First-principles data

[EAM (force field)] NiCu5 (Cmmm), at 5 GPa: shear modulus (Hill average) = 75.73 GPa, Young's modulus (Hill average) = 193.5 GPa, Poisson's ratio (Hill average) = 0.278, longitudinal speed of sound in a polycrystal = 5.160 km/s, transverse speed of sound in a polycrystal = 2.863 km/s, elastic Debye temperature = 423.4 K
[DFT-HSE06] Ta3TiC2Pb2 (P3m1): density of states within about 0.2 eV of the Fermi level = 0.334 states/eV per atom, shear modulus (Hill average) = 86.35 GPa, Young's modulus (Hill average) = 219.2 GPa, elastic constant C11 = 285.4 GPa, elastic constant C12 = 106.1 GPa, elastic constant C13 = 97.35 GPa
[vdW-DF-C09] AgIn3As2S2 (P-4m2, no. 115): bulk modulus = 57 GPa
[DFT-r2SCAN] NiCuAl4 (P3m1, no. 156), -3% biaxial strain in the (10-10) plane: volume = 13.3 Å³/atom
[DFT-PBEsol] ScTiRu6B (I-4m2, no. 119): volume = 13.5 Å³/atom
[r2SCAN+rVV10] Hf2VS6 (R-3, no. 148), at 2 GPa (remark: doubtful): density of states within about 0.2 eV of the Fermi level = 0.357 states/eV per atom
[HSE12] Cr3C2 (Cmcm), +2.4% uniaxial strain along [010]: density of states within about 0.2 eV of the Fermi level = 0.336 states/eV per atom, energy relative to the unstrained cell = 7.180 meV/atom, uniaxial stress, positive in tension = 11.18 GPa
[DFT-r2SCAN] Nb5CrMn4 (P4/mmm, no. 123), -1.5% biaxial strain in the (001) plane (remark: doubtful: the run may have ended in a false, metastable or unconverged electronic or spin state): density of states within about 0.2 eV of the Fermi level = 0.545 states/eV per atom, largest spin moment on one atom = 0.000 μB
[DFT-HSE06] 2H-ScCuO2, +3.6% shear strain between [1-100] and [11-20]: calculated smallest direct gap = 3.790 eV, energy relative to the unstrained cell = 4.058 meV/atom, shear stress = 2.798 GPa; vs measured: unstrained ScCuO2 (3-layer polytype, R-3m): optical gap = 3.88 eV (powder, UV-vis absorption spectra)
[DFT-r2SCAN] Sr2SnO4 (P42/ncm, no. 138), +0.5% uniaxial strain along [001]: onset of strong absorption (10 per μm) = 4.759 eV, reflectance at 589 nm = 10.24 %, refractive index at 589 nm = 1.941, extinction coefficient at 589 nm = 0.000, refractive index at 193 nm = 2.451, extinction coefficient at 193 nm = 0.582
[r2SCAN+SOC] Y2Al3Si2 (C2/m), -1.2% biaxial strain in the (100) plane: calculated band gap = 0.00 eV
[DFT-HSE06] V2TiS4Se2 (P3m1, no. 156), on the lattice of V2CrS4Se2: calculated band gap = 0.00 eV
[r2SCAN+SOC] Ti2FeCo (P4/mmm): density of states within about 0.2 eV of the Fermi level = 0.511 states/eV per atom, largest spin moment on one atom = 1.187 μB, largest orbital moment on one atom, in size = 0.034 μB
[HSE06+D3(BJ)] NbWMoS6 (P3m1, no. 156), +3% uniaxial strain along [11-20]: calculated band gap = 0.00 eV
[MACE-MPA-0 (machine-learned potential)] HfSi3C4 (Amm2, no. 38): shear modulus (Hill average) = 48.37 GPa, Young's modulus (Hill average) = 132.9 GPa, Poisson's ratio (Hill average) = 0.374, longitudinal speed of sound in a polycrystal = 6.678 km/s, transverse speed of sound in a polycrystal = 2.996 km/s, elastic Debye temperature = 439.8 K
[GW (G0W0@r2SCAN)] Rb2CdGeSe4 (C2, no. 5): calculated band gap = 2.19 eV